Calculations on Dy2MoSiO8 (#119) with r²SCAN (remark: 4f levels left out) yield a calculated band gap of 2.1 eV.
Calculations on zinc thioaluminate (#1) with HSE06 yield a calculated band gap of 3.5 eV. In experiments on ZnAl2S4 (spinel, Fd-3m), the band gap is 3.42 eV.
With DD-r2SCANH, we obtain for CaSi2B2O8 (Pnma) a calculated band gap of 9.9 eV.
Calculations on Pt2HfAl (P63/mmc) with r2SCAN+rVV10 yield a calculated band gap of 0.0 eV.
Calculations on Ba2CoMnO6 (#12) with r2SCAN+U yield a calculated band gap of 1.6 eV.
With r²SCAN, we obtain for Ac2OsSiAs (P4/nmm) a calculated band gap of 0.0 eV.
Calculations on La2HfSe5 (#62) with HSE06 yield a calculated band gap of 1.4 eV.
With HSE06, we obtain for germanium selenide (#186) a calculated band gap of 1.8 eV. Measurements on GeSe (Pnma) find a band gap of 1.0 eV (single crystal, optical absorption).